Computed values

1. Mn2GaSi in Pmn21, (100) face, slab thickness = 3.8 Å: DFT-LDA magnetic moment 1.31 Bohr magnetons per atom
2. FeCo2Ni in P4/mmm: vdW-DF-cx magnetic moment 1.56 Bohr magnetons per atom
3. CaRuO3 in Pnma, (100) surface, 11.1 Å film: HSE06+D3(BJ) magnetic moment 0.40 Bohr magnetons per atom
4. L21 MnRh2Sn, (110) face, slab thickness = 4.4 Å: DFT-LDA magnetic moment 1.09 Bohr magnetons per atom
5. MnInV2O8 in C2/m: DFT-LDA magnetic moment 0.33 Bohr magnetons per atom
6. KCrS2 in R-3m, (11-20) surface, 5.4 Å film: GGA-PBEsol magnetic moment 0.54 Bohr magnetons per atom
7. MnNi2In in Fm-3m: r²SCAN magnetic moment 1.24 Bohr magnetons per atom; vs lab value: saturation moment per atom = 1.1 μB (powder, ground-state spontaneous magnetisation)
8. Fe3Ni in Fm-3m: DFT-LDA magnetic moment 2.06 Bohr magnetons per atom